Computed values

Within PBEsol, a freestanding sheet of LaI2 is found to have a lowest optical phonon at the zone centre (negative if imaginary) of 71.51 cm⁻¹. ThIr2Si2 [P4/nmm, #129] ((001) plane strained biaxially by +3%, remaining dimensions unchanged) was studied in PBEsol, where its lowest optical phonon at the zone centre (negative if imaginary) equals 66.87 cm⁻¹. Within r²SCAN, TaGe [P63/mmc, #194] is found to have a lowest optical phonon at the zone centre (negative if imaginary) of 102.5 cm⁻¹. TiAgAl2 [Fm-3m, #225] was studied in PET-OMat-S (machine-learned potential), where its lowest optical phonon at the zone centre (negative if imaginary) equals 147.8 cm⁻¹. Within PBEsol, SnO2 [P42/nmc, #137] is found to have a lowest optical phonon at the zone centre (negative if imaginary) of -30.40 cm⁻¹. Within SevenNet-0 (machine-learned potential), SrNbO3 [Pm-3m, #221] is found to have a lowest optical phonon at the zone centre (negative if imaginary) of 82.66 cm⁻¹. Within RPBE, SrRh2 [Fd-3m] is found to have a lowest optical phonon at the zone centre (negative if imaginary) of 80.99 cm⁻¹. Ag2YInS4 [I-4] was studied in SevenNet-l3i5 (machine-learned potential), where its lowest optical phonon at the zone centre (negative if imaginary) equals 34.63 cm⁻¹. Within PBEsol, beta-Si3N4 (P63/m starting geometry) is found to have a lowest optical phonon at the zone centre (negative if imaginary) of 174.2 cm⁻¹, a mean electronic relative permittivity of 4.307, a long-wavelength refractive index (mean over directions) of 2.075 and a birefringence (extraordinary less ordinary index) of 0.019. When it is measured, the electronic permittivity is 4 and the refractive index is 2.05 (β, at 589 nm, least principal value, depends strongly on additives or impurities). Within MACE-MPA-0 (machine-learned potential), Al2GeSiO7 [Cm, #8] is found to have a lowest optical phonon at the zone centre (negative if imaginary) of 43.77 cm⁻¹. Within PBEsol, a sheet of Ge2P2Te (-1.2% biaxial strain in its plane) is found to have a lowest optical phonon at the zone centre (negative if imaginary) of 15.52 cm⁻¹. Within PET-OMat-S (machine-learned potential), ThC12 [Fm-3m] is found to have a lowest optical phonon at the zone centre (negative if imaginary) of -791.2 cm⁻¹. Within PET-OMat-S (machine-learned potential), Co2NiGaN [P4/mmm, #123] is found to have a lowest optical phonon at the zone centre (negative if imaginary) of 84.72 cm⁻¹. Within PBE, GeSi2O6 [C2] (+1% uniaxial strain along [100]) is found to have a lowest optical phonon at the zone centre (negative if imaginary) of 111.7 cm⁻¹. Within SevenNet-0 (machine-learned potential), Pd4GeSi3 [R3] is found to have a lowest optical phonon at the zone centre (negative if imaginary) of 56.52 cm⁻¹. Bi2O2Se [I4/mmm, #139] (at 3 GPa) was studied in PBE, where its lowest optical phonon at the zone centre (negative if imaginary) equals 54.57 cm⁻¹. ZrSi2NbN4 [Cmmm, #65] was studied in PET-MAD-S 1.6 (machine-learned potential), where its lowest optical phonon at the zone centre (negative if imaginary) equals -453.4 cm⁻¹. Within SevenNet-l3i5 (machine-learned potential), ordered Ge0.2Si0.8C [R3m, #160] is found to have a lowest optical phonon at the zone centre (negative if imaginary) of 62.70 cm⁻¹. NaLiSiH6 [F-43m, #216] (uniaxial [111] strain of +1%) was studied in PBEsol+D3(BJ), where its lowest optical phonon at the zone centre (negative if imaginary) equals -198.1 cm⁻¹. Within PET-OMat-S (machine-learned potential), TiO2 [P42/nmc, #137] is found to have a lowest optical phonon at the zone centre (negative if imaginary) of -62.58 cm⁻¹. Within r²SCAN, Ti [P6/mmm] is found to have a lowest optical phonon at the zone centre (negative if imaginary) of 153.7 cm⁻¹. B2 AlRu [Pm-3m, #221] (uniaxial [111] strain of -2%) was studied in PBEsol, where its lowest optical phonon at the zone centre (negative if imaginary) equals 317.2 cm⁻¹. Within PBE, TiSn3O8 [Immm, #71] (uniaxial [100] strain of -3%) is found to have a lowest optical phonon at the zone centre (negative if imaginary) of 98.82 cm⁻¹. Within r²SCAN+rVV10, a freestanding sheet of TlI (in-plane ε_xx = ε_yy = +1.5%) is found to have a lowest optical phonon at the zone centre (negative if imaginary) of 20.02 cm⁻¹.